In the lab, unstrained Al2O3 (α, R-3c) shows a band gap of 8.8 eV (300 K). With DFT-LDA, we obtain for Al₂O₃ (R3m) (ε = +2.4% along [0001], all other strain components zero) a calculated lowest direct band-gap energy E_dir of 4.011 eV. Calculations on ScNb₂VB₄ (P1) (ordered P1 structure with 59% unlike-atom pairs) with SevenNet-0 (machine-learned potential) yield a bulk modulus K of 204 GPa. Experimentally, ZrC (Fm-3m) has a C44 of 159.3 GPa (single crystal, 298 K, carbon-deficient, ZrC0.89 to ZrC0.94), a Poisson's ratio of 0.19 (cubic), a longitudinal speed of sound of 8.24 km/s (298 K) and a Debye temperature of 617 K (NaCl type, 298 K, diffraction, X-ray Debye-Waller factors). Calculations on rock-salt ZrC with WC yield a single-crystal elastic constant C44 of 158.5 GPa, a ν (Hill average) of 0.207, an isotropic aggregate VP of 8.384 km s⁻¹, a transverse sound velocity vt of the polycrystalline aggregate of 5.098 km s⁻¹ and a Debye temperature derived from elastic moduli of 716.3 K. Calculations on In₂S₂Te (I4₁md) with r2SCAN meta-GGA yield a theoretical density of 4.348 g cm⁻³, a mean nearest-neighbor separation of 2.532 Å, a cell parameter a of 7.622 Å, a cell parameter along the c axis of 11.08 Å and a mean bond length between the In site and its 4 nearest neighbours of 2.576 Å. With GW (G0W0 from PBEsol), we obtain for InAl₃N₄ (Pm) a calculated Eg of 3.22 eV. When CdS (F-43m) is measured, the volume is 24.81 Å³/atom (diffraction). Calculations on CdS (P63mc) with r2SCAN meta-GGA yield a cell volume per atom of 25.5 Å³/atom. With DFT-LDA, we obtain for BaSrZr₂O₆ (Pmm2) (+1.2% axial strain in the [001] direction) a cell parameter a of 4.113 Å, a unit-cell parameter b of 8.217 Å, a cell parameter along the c axis of 4.195 Å, a theoretical density of 5.896 g cm⁻³, a mean nearest-neighbor separation of 2.185 Å and a shortest Zr–neighbor distance in the first coordination shell of 2.028 Å. With r2SCAN meta-GGA, we obtain for Au₃Ge (Fm-3m) (at a pressure of 15 GPa) a cell volume per atom of 16.3 Å³/atom. With DFT (PBEsol), we obtain for In₃PAs₂ (Imm2) a bulk modulus K of 59 GPa. Calculations on HfTa₃C₄ (Pm-3m) with vdW-DF-cx yield a heat of formation of -0.84 eV/atom. Calculations on K2Be2AsP (P-6m2) with DFT (PBEsol) yield an orientationally averaged effective hole mass (harmonic average) of 0.355 m0, a Hill shear modulus of 34.22 GPa, a Hill-averaged Young's modulus of 81.94 GPa, a single-crystal elastic constant C11 of 130.7 GPa and a single-crystal elastic constant C12 of 30.02 GPa. With DFT (PBE), we obtain for SnGeSi₂O₈ (Pm) (+1% (010) biaxial strain) a ΔE vs. the undeformed cell of 2.049 meV atom⁻¹ and an average in-plane stress (tensile positive) of 3.616 GPa. Calculations on HgTe (P6₃mc) with Stillinger-Weber (force field) yield a lowest optical phonon frequency at Γ (imaginary shown as negative) of 26.09 cm-1. With DFT (PBEsol), we obtain for InGaAl₂N₄ (Pm) (+1.5% axial strain in the [100] direction) a cell volume per atom of 12.0 Å³/atom. Calculations on Pt₃NiSi₄ (Pm) (+2% (001) biaxial strain) with DFT (PBEsol) yield a cell volume per atom of 14.4 Å³/atom. With DFT (PBEsol), we obtain for CdZn₃Se₂Te₂ (Pm) (at a pressure of 1 GPa) an electron effective mass of 0.08 m0. With PET-OMat-S (machine-learned potential), we obtain for ThSb₂ (P4/nmm) (+0.75% (110) biaxial strain) a ΔE vs. the undeformed cell of 1.509 meV atom⁻¹ and an average in-plane stress (tensile positive) of 1.089 GPa. With DFT-LDA, we obtain for MgCdZn₂O₄ (Pm) (ε = +2% along [001], all other strain components zero) an orientationally averaged effective hole mass (harmonic average) of 0.518 m0, a ΔE vs. the undeformed cell of 2.739 meV atom⁻¹ and a tension-positive uniaxial stress of 3.809 GPa. Calculations on wurtzite GaAs (P63mc) (-1% biaxial strain in the (10-10) plane) with GFN1-xTB (tight binding) yield a lowest optical phonon frequency at Γ (imaginary shown as negative) of 44.93 cm-1. With DFT (PBEsol), we obtain for MgZnSn₄O₁₀ (Amm2) (-2% (001) biaxial strain) a cell volume per atom of 12.8 Å³/atom. With r2SCAN meta-GGA, we obtain for Ru3HgC (Pm-3m) (-1% uniaxial strain along [110]) a DOS near EF (about ±0.2 eV) of 0.611 states/eV per atom. With MACE-MPA-0 (machine-learned potential), we obtain for Mg₂HfSiO₆ (R3) a bulk modulus K of 148 GPa. Calculations on TaNbCo₄ (F-43m) with PET-OMat-S (machine-learned potential) yield a Hill shear modulus of 114.6 GPa, a Hill-averaged Young's modulus of 290.7 GPa, a single-crystal elastic constant C11 of 336.5 GPa, a single-crystal elastic constant C12 of 146.2 GPa and a single-crystal elastic constant C44 of 129.7 GPa. Calculations on K₂ZrWO₆ (P4/mmm) (at a pressure of 12 GPa) with revTPSS yield a DOS near EF (about ±0.2 eV) of 0.102 states/eV per atom.